Simulation summary

[HSE06] MgGeSe₂ (P3̄m1): enthalpy of formation = -0.72 eV per atom
[SevenNet-l3i5+D3(BJ) (machine-learned potential)] Au₃Li₃HF₅ (Cm): mean atomic volume = 12.0 Å^3/atom
[vdW-DF-cx] ZnCu₂Sr (R3̄m) (remark: doubtful: it includes the strain energy of another functional's geometry): enthalpy of formation = -0.13 eV per atom
[SCAN+rVV10] Mo₂TaZr (Fm3̄m): mean atomic volume = 17.2 Å^3/atom
[HSE06] cadmium selenide (Fm3̄m), biaxially strained by +1% in the (001) plane: mean atomic volume = 23.3 Å^3/atom; vs experiment: unstrained CdSe (P63mc): volume = 28.05 Å³/atom (diffraction)
[PBEsol] cubic BaZrO3 (Pm-3m), -2% uniaxial strain along [001]: frequency of the lowest Γ-point optical mode (negative values denote imaginary frequencies) = 70.97 cm⁻¹, ⟨ε_∞⟩ = 4.935, isotropically averaged refractive index n(λ → ∞) = 2.221, birefringence n_∥ − n_⊥ relative to the optic axis = 0.009; vs experiment: unstrained BaZrO3 (Pm-3m): electronic permittivity = 4
[PET-OMAD-S (machine-learned potential)] InCdRbBr₆ (P312) (remark: without LO-TO splitting): top zone-centre optical mode = 185 cm⁻¹
[r2SCAN] manganese(II) oxide (R3m), using the CoO cell parameters (remark: doubtful: so small a gap may close between the k-points): calculated bandgap energy = 0.05 eV; vs experiment: unstrained MnO (Fm-3m): band gap = 3.6 eV (298 K)
[PBEsol] Bi₂Fe₂O₇ (C2/m) (remark: doubtful): nearest-neighbor distance averaged over all atoms = 1.843 angstrom
[PET-OMAD-S (machine-learned potential)] Cu₄Ge₂SeSTe₄ (Cm): Hill shear modulus = 20.22 GPa, Young's modulus E in the Hill approximation = 54.53 GPa, max. Γ phonon freq. (computed cell) = 293.3 cm⁻¹, enthalpy of mixing ΔH_mix from the Imm2 end members Cu₂GeSeTe₂ and Cu₂GeSTe₂ = 0.666 meV per atom, isotropic Poisson ratio (VRH) = 0.348, aggregate compressional wave velocity V_P = 3.840 km/s
[r2SCAN+rVV10] La2O3 (R-3): relative energy vs. the P3̄m1 polymorph = 123.9 meV per atom
[r2SCAN+D3(BJ)+SOC] Mo₂Si₃C₅ (R3m), -0.5% uniaxial strain parallel to [0001]: D(E) averaged from about 0.2 eV below to about 0.2 eV above E_F = 0.304 states/eV per atom
[r2SCAN] Zn5S4Se (Cm): mean atomic volume = 20.2 Å^3/atom
[PBEsol] Mo₂Hf₃TiC₃ (P3m1), using the TiNb₃Mo₂C₃ cell parameters: calculated bandgap energy = 0.00 eV
[MACE-MPA-0 (machine-learned potential)] CuCeOS (P4/nmm): frequency of the lowest Γ-point optical mode (negative values denote imaginary frequencies) = 64.85 cm⁻¹
[evGW0@r2SCAN] SrCaNBr (P63mc), on the lattice of SrCaNI: calculated bandgap energy = 3.06 eV